{"formula": "sodium niobate (NaNbO₃)", "sg": "R3̄c, No. 167", "xc": "r2SCAN+rVV10", "formation energy [eV per atom]": -2.8, "measured": "NaNbO3 (rhombic, Pbcm): formation enthalpy -1325 kJ/mol (298 K)"}
{"formula": "cinnabar-type mercury telluride", "xc": "r2SCAN+rVV10", "formation energy [eV per atom]": -0.2, "measured": "HgTe (F-43m): formation enthalpy -33.89 kJ/mol, or -0.1756 eV/atom"}
{"formula": "La₅B₂O₂N₄", "sg": "C2/m, No. 12", "xc": "r2SCAN+rVV10", "formation energy [eV per atom]": -2.1}
{"formula": "potassium iodate (KIO₃)", "sg": "R3c, No. 161", "xc": "r2SCAN+rVV10", "formation energy [eV per atom]": -1.0, "measured": "KIO3 (P1): formation enthalpy -501.4 kJ/mol, or -1.039 eV/atom (298 K)"}
{"formula": "RbHCl2", "sg": "Pnnm", "xc": "r2SCAN+rVV10", "formation energy [eV per atom]": -1.5}
{"formula": "CaPdN", "sg": "P4/mmm, No. 123", "xc": "r2SCAN+rVV10", "formation energy [eV per atom]": -0.4}
{"formula": "V₁₄OsSb", "sg": "C2/m, No. 12", "xc": "r2SCAN", "formation energy [eV per atom]": -0.1}
{"formula": "KTaTe₂", "sg": "P2₁/m, No. 11", "xc": "r2SCAN+rVV10", "formation energy [eV per atom]": -0.7}
{"formula": "cesium sulfide (Cs₂S)", "sg": "P6₃/mmc, No. 194", "xc": "r2SCAN+rVV10", "formation energy [eV per atom]": -1.2, "measured": "Cs2S (Pnma): formation enthalpy -1.17 eV/atom (298 K)"}
{"formula": "CsLi(N₃)₂", "sg": "P2₁/c, No. 14", "xc": "r2SCAN+rVV10", "formation energy [eV per atom]": -0.2}
{"formula": "LiYCu4Te4", "sg": "P2/m", "xc": "r2SCAN+rVV10", "formation energy [eV per atom]": -0.6}
{"formula": "Rh₂CuSb", "sg": "Fm3̄m, No. 225", "xc": "r2SCAN+rVV10", "formation energy [eV per atom]": -0.3}
{"formula": "B3 beryllium telluride", "xc": "r2SCAN", "formation energy [eV per atom]": -0.5}
{"formula": "SrLaPt2Si2", "sg": "Imm2", "xc": "r2SCAN", "formation energy [eV per atom]": -1.1}
{"formula": "LiGa", "sg": "Pm3̄m, No. 221", "xc": "r2SCAN", "formation energy [eV per atom]": -0.3, "measured": "LiGa (Fd-3m): formation enthalpy -69 kJ/mol (by direct reaction calorimetry)"}
{"formula": "Ba₉Ca₃La₄Sb₁₂", "sg": "R3, No. 146", "xc": "r2SCAN+rVV10", "formation energy [eV per atom]": -1.4}